compound & space group & case & functional & calculated bandgap energy [eV] & experimental value \\
\hline
B$_{3}$PSb$_{2}$ & P3m1, #156 & - & HSE06 & 1.05 & - \\
CaAl$_{2}$Si$_{2}$ & P-3m1, #164 & at the lattice parameters of SrAl$_{2}$Si$_{2}$ & r2SCAN & 0.00 & unstrained CaAl2Si2 (CaAl2Si2 type, P-3m1): band gap = 0 eV (a metal, no gap) \\
SnSi3Ge4 & Pmm2 & - & PBE0 & 1.51 & - \\
Pb2ZrSnO6 & Pmm2 & - & SCAN & 2.65 & - \\
SnBi$_{2}$P$_{2}$I$_{2}$ & R3m, #160 & - & r2SCAN & 0.00 & - \\
tetragonal PbTiO3 & P4mm & - & HSE06 & 2.75 & - \\
IrMoO$_{5}$ & Amm2, #38 & (001) in-plane biaxial strain of +2.4%, no out-of-plane cell relaxation & PBEsol & 0.00 & - \\
K2NaCl3 & P-3m1 & -1.5% biaxial strain in the (0001) plane & GW (G0W0 from LDA) & 8.09 & - \\
CuCd$_{2}$GaS$_{4}$ & I-42m, #121 & - & PBE+D3(BJ)+U & 1.02 & - \\
BaLaZn$_{2}$Ge$_{2}$ & P-6m2, #187 & - & PBE & 0.00 & - \\
InAlO$_{3}$ & R3c, #161 & - & PBE & 2.49 & - \\
HfSi$_{2}$O$_{6}$ & C222, #21 & P = 8 GPa & PBE & 5.02 & - \\
PbO & Pmn21 & on the lattice of SnO & rev-vdW-DF2 & 1.62 & unstrained PbO (tetragonal alpha-PbO (litharge), P4/nmm): band gap = 1.8 eV (single crystal, reflectivity) \\
defect chalcopyrite zinc indium telluride & - & P = 6 GPa & LDA & 0.54 & ZnIn2Te4 (I-4) at ambient pressure: band gap = 1.4 eV (roughly, a direct gap, at an unstated temperature, by optical absorption) \\
β-lithium sulfate & - & -1% uniaxial strain parallel to [010] & r2SCAN & 6.76 & - \\
cubic rubidium germanium iodide & - & - & HSE06@PBE & 0.84 & - \\